Computed values

InMgGe in F-43m by DFT (PBEsol) (remark: without LO-TO splitting) -> top zone-centre optical mode 180 cm^-1
zinc-blende Si0.5Ge0.5 in F-43m, uniaxial strain ∥ [111]: +2% by DFT (PBEsol) (remark: without LO-TO splitting) -> top zone-centre optical mode 407 cm^-1 [measured: Si0.5Ge0.5 (diamond-type random alloy, Fd-3m): highest zone-centre phonon = 490 cm⁻¹ (film, 300 K, Raman scattering)]
ordered CsPbCl1.5Br1.5 in P-4m2 by PET-OMAD-S (machine-learned potential) (remark: without LO-TO splitting) -> top zone-centre optical mode 214 cm^-1
CuKH3 in I4/mcm, ε_biax = +3% in the (001) plane by PET-OMAD-S (machine-learned potential) (remark: without LO-TO splitting) -> top zone-centre optical mode 1617 cm^-1